First-principles data

In the lab, unstrained Li3N (P6/mmm) shows a volume of 11.36 Å³/atom (diffraction).
Task: estimate the vdW-DF-cx result for Li3N in Pm-3m (-2% uniaxial strain along [001]).
Answer: volume 14.7 Å³ per atom

Q: What does r2SCAN meta-GGA give for MgZn2Ge3As6 in C2?
A: The volume is 23.2 Å³ per atom.